Calculations on zinc blende gallium antimonide (F-43m, No. 216) with LAK (remark: doubtful: it includes the strain energy of another functional's geometry) yield a formation energy of -0.27 eV/atom. In the lab, GaSb (F-43m) shows a formation enthalpy of -41.9 kJ/mol. With optB88-vdW, we obtain for 1T-hafnium disulfide (remark: doubtful: it includes the strain energy of another functional's geometry) a formation energy of -1.88 eV/atom. Calculations on delta′-niobium nitride with MACE-MPA-0 (machine-learned potential) yield a formation energy of -1.11 eV/atom. In experiments on NbN (phase not stated), the formation enthalpy is -236.4 kJ/mol (298.15 K). With RPBE, we obtain for Ti2AlGaO6 (R3, No. 146) (remark: doubtful: it includes the strain energy of another functional's geometry) a formation energy of -2.33 eV/atom.